monoclinic MgGeO3 (magnesium metagermanate) [C2/m], (100) facet, film thickness 10.7 Å by GGA-PBEsol => ionisation energy 6.6 eV
tetragonal MgSn3O4 [I4mm], two-dimensional structure, 1-layer slab by PBE+D3(BJ) (remark: doubtful) => ionisation energy 4.5 eV
orthorhombic Al2GaPAs2(100) surface [Imm2], film thickness 5.9 Å by GGA-PBE => ionisation energy 5.3 eV
CuPt-ordered GaAs0.5Sb0.5(11-20) surface, film thickness 8.5 Å by GGA-PBE => ionisation energy 4.7 eV
cubic diamond (carbon), (111) facet, H-capped slab of thickness 4.1 Å by rev-vdW-DF2 => ionisation energy 4.4 eV
wurtzite gallium antimonide(10-10) surface [P63mc], film thickness 14.9 Å by HSE06@PBE => ionisation energy 4.7 eV [experiment: GaSb (F-43m): ionisation energy 4.76 eV]
In2Si2O7 [C2/m], (110) surface, 5.2 Å film by LDA => ionisation energy 7.5 eV
CuGaBr4 [P2/m], sheet, 2 layers by HSE => ionisation energy 6.3 eV
PtPBr [P3m1], sheet, 2 layers by LDA (remark: doubtful) => ionisation energy 5.4 eV
AlN (aluminum nitride), (11-20) facet, film thickness 9.4 Å by LAK => ionisation energy 6.1 eV [experiment: AlN (P63mc): ionisation energy 9.5 eV (air-exposed epitaxial film, unchanged after sputter and anneal, synchrotron ARUPS)]
monoclinic Cd2Zn2Se3Te(010) surface [Cm], film thickness 6.3 Å by r²SCAN => ionisation energy 5.8 eV
cubic Mg3P2 (magnesium phosphide) [Pn-3m], (111) facet, film thickness 3.5 Å by PBE0@PBE => ionisation energy 5.1 eV
cubic strontium fluoride(110) surface [Fm-3m], film thickness 10.2 Å by PBE0@PBE => ionisation energy 8.6 eV [experiment: SrF2 (Fm-3m): ionisation energy 10.96 eV (printed as work function, Fermi energy plus half the gap)]
gamma-indium monoselenide [R3m], two-dimensional structure, 1-layer slab by r2SCAN+D3(BJ) => ionisation energy 6.3 eV
WS2 (tungsten disulfide), neutral vacancy on the W sublattice (V_W) in a sheet, supercell size: 36 atoms by GGA-PBE => ionisation energy 5.6 eV
monoclinic FeAsS (iron arsenic sulfide) [P21/c], (010) facet, film thickness 5.6 Å by GGA-PBE (remark: doubtful) => ionisation energy 5.0 eV
monoclinic Al2InGa3Sb6(010) surface [Cm], film thickness 13.1 Å by GGA-PBEsol => ionisation energy 4.6 eV
Pb2MgSeTe2 [I4mm], (110) surface, 12.6 Å film by GGA-PBE => ionisation energy 4.5 eV
ZrSnS2Se2, two-dimensional structure by HSE (remark: doubtful) => ionisation energy 6.5 eV
orthorhombic ordered SnS0.5Se0.5 [Pmc21], two-dimensional structure, 1-layer slab by r²SCAN => ionisation energy 4.6 eV
In4AlP4As [R3m], (11-20) surface, 8.3 Å film by GGA-PBE => ionisation energy 5.4 eV
tetragonal Na4SnS4 (sodium tetrathiostannate) [P-421c], (001) facet, film thickness 13.9 Å by GGA-PBE => ionisation energy 5.6 eV
rhombohedral ordered GaTe0.5Se0.5 [R3m], two-dimensional structure, 3-layer by r²SCAN (remark: doubtful) => ionisation energy 4.6 eV
cubic silver oxide(111) surface, film thickness 8.1 Å by LDA => ionisation energy 5.5 eV
InGa2As2Sb [P3m1], (11-20) surface, 4.3 Å film by r²SCAN => ionisation energy 5.3 eV
4H-gallium selenide, two-dimensional structure, 4-layer by HSE06@PBE => ionisation energy 5.6 eV [experiment: GaSe (P-6m2): ionisation energy 5.4 eV (ultraviolet photoemission in ultrahigh vacuum)]
monoclinic ordered Ge0.8Si0.2(100) surface [C2/m], H-capped slab of thickness 17.4 Å by HSE06@PBE => ionisation energy 4.8 eV
tetragonal hafnium oxide(100) surface, film thickness 8.9 Å by GGA-PBEsol => ionisation energy 5.1 eV
PbBr2 (lead bromide), two-dimensional structure by GGA-PBE => ionisation energy 7.3 eV
tetragonal SiS2 [I-42d], (110) surface, 9.5 Å film by PBE0@PBE => ionisation energy 7.9 eV
InGaSeTe [P3m1], sheet, 1 layer by LDA (remark: doubtful) => ionisation energy 5.1 eV
rock-salt CaO [Fm-3m], (001) surface, 14.2 Å film by PBE+D4 => ionisation energy 4.0 eV